PBE+D3(BJ) gives 1T-SnSSe a lattice constant a of 3.753 Å, a c-axis lattice parameter of 5.891 Å, a mass per unit volume of 5.308 g/cm^3, a mean NN distance of 2.643 Å, a distance from sulfur to the closest atom in its first coordination shell of 2.615 Å and a longest S bond length in the first coordination shell of 2.615 Å. DFT (LDA) gives antifluorite Mg$_2$Si (+1% (110) biaxial strain) a strain-induced change in total energy of 1.430 meV per atom and an average of the two in-plane principal stresses (tension taken as positive) of 1.336 GPa. DFT (LDA) gives PtCuAl (space group Imm2) (on the lattice of NiCuAl) a near-Fermi-level density of states (DOS, window half-width ≈ 0.2 eV) of 0.241 states/eV per atom and a ⟨v$_F$⟩ of 9.650 10⁵ m/s. DFT-r2SCAN gives the magnesium indium carbide Mg$_3$InC (space group Pm$\bar{3}$m) a V/N of 17.8 Å³/atom. DFT-PBEsol gives Cd$_2$SeTe (space group R3m) a lattice constant a of 4.450 Å, a c-axis lattice parameter of 21.80 Å, a mass per unit volume of 5.748 g/cm^3 and a mean NN distance of 2.681 Å. DFT (LDA) gives the potassium yttrium telluride KYTe$_2$ (space group R$\bar{3}$m) a hole conductivity effective mass (directional harmonic mean) of 0.295 m_e. DFT-r2SCAN gives TaRuAl$_2$ intermetallic (space group I$\bar{4}$m2) a mass per unit volume of 9.237 g/cm^3, a mean NN distance of 2.764 Å, a lattice constant a of 3.953 Å, a c-axis lattice parameter of 7.729 Å and a mean distance d$_{avg}$ of the 12 nearest atoms from the Ta site of 2.775 Å. DFT-PBEsol gives W2RhAl5 (space group P4/mmm) a wavenumber of the lowest-lying optical phonon at the Brillouin zone centre (negative if imaginary) of 81.56 cm-1, a phonon contribution to the basal-plane electrical resistivity at 300 K of 55.28 uOhm cm, a 300 K lattice-scattering resistivity along c of 75.66 uOhm cm, a λ$_e$-ph of 0.624 and a mean free path of electrons at 300 K of 2.910 nm. DFT (LDA) gives wurtzite CdSe (space group P63mc) (at 2 GPa) a hole conductivity effective mass (directional harmonic mean) of 0.151 m_e. In experiments on CdSe (P63mc) at ambient pressure, the hole mass is 0.6 m_e. rSCAN predicts that Ni$_3$OsAl$_4$ intermetallic (space group Im$\bar{3}$m) has a V/N of 12.2 Å³/atom. DFT (LDA) gives HgZnSeTe (space group R3m) a wavenumber of the lowest-lying optical phonon at the Brillouin zone centre (negative if imaginary) of 26.15 cm-1. r²SCAN+D3(BJ) predicts that wurtzite GaN (space group P63mc) (-3% uniaxial strain along [0001]) has a strain-induced change in total energy of 11.67 meV per atom and a longitudinal stress in uniaxial tension (+) or compression (−) of -10.37 GPa. PET-OMAD-S (machine-learned potential) predicts that the indium telluride InTe (space group Fm$\bar{3}$m) (at p = 6 GPa) has a longitudinal wave velocity of the polycrystalline aggregate of 3.762 km s⁻¹, a polycrystalline transverse sound velocity of 1.717 km s⁻¹ and an elastic-constant Debye temperature T$_D$ of 193.9 K. Measurements on InTe (I4/mcm) at ambient pressure find a Debye temperature of 169 K (single crystal, calorimetric, T^3 term of the specific heat). DFT-HSE06 predicts that NaCl-type CaTe has a calculated E$_g$^dir of 3.541 eV. DFT-PBEsol gives zinc blende AlAs (uniaxial [110] strain of -1.2%) (remark: doubtful) an effective mass of electrons of 0.31 m_e. In the lab, unstrained AlAs (F-43m) shows an electron mass of 0.71 m_e (low temperature). r²SCAN+rVV10 predicts that InB$_2$N$_2$P (space group I$\bar{4}$m2) (remark: doubtful: the gap is so narrow that the bands may be inverted) has a hole conductivity effective mass (directional harmonic mean) of 0.245 m_e.